SnO2 (P42/nmc)
functional: PBEsol
atomic volume: 11.4 A^3/atom
experimental value: SnO2 (P42/mnm): volume = 11.91 Å³/atom (diffraction)

Ba2Au (P-3m1), shear strain of +1.5% between the [11-20] and [0001] directions
functional: PBEsol
remark: without LO-TO splitting
highest-frequency Γ mode without LO–TO splitting: 90 cm^-1

SnPbGe3Si3 (Pm), (001) biaxial strain, ε = +0.8%
functional: PBEsol
E_strain: 1.227 meV atom⁻¹
average in-plane stress (tensile positive): 0.901 GPa

MgZn2O3 (Immm)
functional: PBEsol
unit cell dimension a: 3.012 angstrom
cell length b: 4.253 angstrom
unit-cell parameter c: 9.010 angstrom
density: 5.841 g/cc
mean nearest-neighbor separation: 2.116 angstrom

Cs3Rb2CuSb2 (R-3m), +1.5% shear strain between [0001] and [11-20]
functional: PET-OMAD-S (machine-learned potential)
E_strain: 0.200 meV atom⁻¹
shear component of the stress tensor: 0.096 GPa

Zr4AuAg (P4/mmm)
functional: PBEsol
atomic volume: 20.5 A^3/atom

Al6PAs2Sb3 (P3m1), (0001) biaxial strain, ε = -0.75%
functional: r2SCAN
lattice strain Δd/d0 of the (0001) planes: 0.329 %

In2Al3As3Bi2 (Imm2)
functional: HSE06
theoretical minimum direct energy gap: 0.225 eV

ScHfN (P3m1)
functional: PBEsol
remark: doubtful
electrical resistivity at 300 K: 39.8 uOhm cm

TaAlB (Cmcm)
functional: r2SCAN
atomic volume: 12.4 A^3/atom

VMnGa (I4mm)
functional: r2SCAN
theoretical Eg: 0.00 eV

TiNiIn (P63/mmc)
functional: PET-OMat-S (machine-learned potential)
remark: without LO-TO splitting
highest-frequency Γ mode without LO–TO splitting: 274 cm^-1

RbNaGe2H6 (Pm)
functional: PBEsol
lowest optical phonon frequency at Γ (imaginary shown as negative): 56.66 cm^-1
⟨ε∞⟩: 4.155
orientationally averaged refractive index in the long-wavelength limit: 2.038

Rb2CsNbO4 (I-42m)
functional: PBEsol
remark: without LO-TO splitting
highest-frequency Γ mode without LO–TO splitting: 798 cm^-1

CrCu2Pd (P4/mmm)
functional: HSE12
theoretical Eg: 0.00 eV

InGaAlSb2As (Cc)
functional: r2SCAN+D3(BJ)-ATM
harmonic average of the effective mass of holes over crystal directions: 0.124 m_0